First-principles data

| crystal | symmetry | system | functional | remark | result | experiment |
|---|---|---|---|---|---|---|
| AlZn (11$\bar{2}$0) | R$\bar{3}$m | 7.2 Å film | DFT-PBE | - | mean distance to the nearest neighbour 2.714 Å; distance between the film's outermost nuclei 5.566 Å; shortest distance between two atoms 2.698 Å | - |
| orthorhombic GeS | Pnma | sheet, 1 layer | PBE0@PBE | - | electron affinity 2.70 eV | GeS (Pnma): electron affinity 4.11 eV (photoemission ionisation energy minus band gap) |
| PdTe$_2$ | - | (10-10) film, about 11 Å thick, with Se for the outermost Te | DFT-PBE | - | work function 5.21 eV | - |
| Si$_2$TaTi (11$\bar{2}$0) | R$\bar{3}$m | 5.4 Å film | optB86b-vdW | - | density of states within about 0.2 eV of the Fermi level 0.960 states/eV per atom | - |
| MoTe$_8$Ti$_2$W | P3m1 | - | rev-vdW-DF2 | - | density of states within about 0.4 eV of the Fermi level 0.437 states/eV per atom | - |
| BCrO$_3$ | R$\bar{3}$c | Sn incorporated on the Cr sublattice (SnCr), 1 in 8 | DFT-PBEsol | - | calculated widest gap near the Fermi level 1.248 eV; calculated gap between filled and empty levels 0.000 eV | - |
| Ge$_2$Ir$_3$PtSi$_2$ | Pm | - | DFT-PBEsol | - | mean distance from Ir to its 10 nearest neighbours 2.676 Å | - |
| MoSiC2 | P3m1 | (11-20) surface, 7.8 Å film | vdW-DF | - | density of states within about 0.2 eV of the Fermi level 0.528 states/eV per atom | - |
| NbO$_8$TaY$_2$ | C2 | - | DFT-PBE | - | hole mass (harmonic mean over directions) 1.814 m_e; shear modulus (Hill average) 63.33 GPa; Young's modulus (Hill average) 165.4 GPa; highest zone-centre vibration of the computed cell 790.7 cm⁻¹; energy of mixing from YNbO4 and YTaO4 in the C2/c structure 0.458 meV/atom; Poisson's ratio (Hill average) 0.306 | - |
| AuCoSi$_2$ | Pmn2$_1$ | - | DFT-PBE | - | lattice constant a 3.511 Å; lattice constant b 5.483 Å; lattice constant c 5.945 Å; density 9.056 g/cm³; mean distance to the nearest neighbour 2.355 Å; shortest distance between two atoms 2.323 Å | - |
| Nb3Te4 | P63/m | (0001) surface, 9.0 Å film | PW91 | - | work function 4.26 eV | - |
| N$_6$Sc$_5$Y | C2/m | - | PET-MAD-S 1.6 (machine-learned potential) | - | lowest optical phonon at the zone centre (negative if imaginary) 172.0 cm⁻¹ | - |
| MnP-type NiSi (100) | Pnma | 7.6 Å film | MACE-MPA-0 (machine-learned potential) | - | surface energy 2.03 J/m2 | - |
| SeTe$_2$ | P1 | - | HSE06@PBE | - | calculated band gap 0.75 eV | - |
| IOY | P4/nmm | sheet, 1 layer | PBE0@PBE | - | calculated band gap 5.31 eV | - |
| baddeleyite-type TiO2 | P21/c | (001) surface, 9.9 Å film | DFT-PBEsol | doubtful: the cells may differ in a second way, such as a distortion that only some of them made, so their differences needn't come from the stated change | calculated band gap 2.74 eV | bulk TiO2 (anatase, I41/amd): band gap 3.2 eV |
| C$_2$HfSi (11$\bar{2}$0) | P6$_3$mc | 6.7 Å film | HSE06@PBE | - | ionization energy 4.22 eV | - |
| Cr$_2$In (100) | I4/mmm | 9.0 Å film | DFT (LDA) | - | density of states within about 0.2 eV of the Fermi level 0.748 states/eV per atom | - |
| cubic perovskite O$_3$SiSr | - | - | DFT-PBEsol | - | calculated widest gap near the Fermi level 2.870 eV; calculated gap between filled and empty levels 2.870 eV | - |
| B2 HfCo | Pm-3m | (110) surface, 6.6 Å film | DFT-PBEsol | not the ground state | work function 4.14 eV | - |
| AuLi$_2$Mg$_3$ (10$\bar{1}$0) | P$\bar{3}$m1 | 16.1 Å film | DFT-PBEsol | - | work function 3.20 eV | - |
| Al$_4$NbNi$_2$Ti | Pmm2 | - | RPBE | - | density of states within about 0.4 eV of the Fermi level 0.791 states/eV per atom | - |
| SnGeSi2O8 | C2 | - | DFT-PBEsol | - | density 3.385 g/cm³; mean distance to the nearest neighbour 1.668 Å; lattice constant a 7.137 Å; lattice constant b 7.121 Å; lattice constant c 7.250 Å; β of the conventional cell 90.00 ° | - |
| MgSe$_2$Zn | P3m1 | Br incorporated on the Se sublattice (BrSe) (next to 1 Mg and 3 Zn), under -0.8% of biaxial strain in the (0001) plane, 1 in 18 | DFT-r2SCAN | doubtful: it includes the strain energy of another functional's geometry | substitution energy 1.71 eV | - |
| Si$_4$TiZr (110) | F222 | 6.4 Å film | DFT-PBE | - | density of states within about 0.2 eV of the Fermi level 0.534 states/eV per atom | - |
| AgCu$_3$O$_2$ | R$\bar{3}$m | - | DFT-PBE | - | volume 15.0 Å³/atom | - |
| BaCaLi$_2$Zn$_2$ | Amm2 | - | SCAN | doubtful: it includes the strain energy of another functional's geometry | energy of formation -0.10 eV/atom | - |
| GeNiPdSi | Pmn2$_1$ | - | DFT-PBE | without LO-TO splitting | top optical phonon 327 cm-1 | - |
| zinc-blende CdS (110) | F$\bar{4}$3m | 14.6 Å film | DFT-PBE | - | ionization energy 5.98 eV | CdS (phase not stated): ionisation energy 6.7 eV (single crystal, (110) face, 1x1 surface) |
| CNTi$_2$ | Pmmn | - | DFT-r2SCAN | - | density of states within about 0.2 eV of the Fermi level 0.270 states/eV per atom | - |
| InO$_8$Si$_2$Ta | I$\bar{4}$m2 | Ti incorporated on the In sublattice (TiIn), 1 in 4 | DFT-PBE | - | lattice constant a 6.574 Å; lattice constant c 5.982 Å; mean distance from the doped site to its 8 nearest neighbours 2.175 Å; change in volume per atom -0.972 % | - |
| Na2TaNbO6 | C2 | - | optB88-vdW | - | volume 13.7 Å³/atom | - |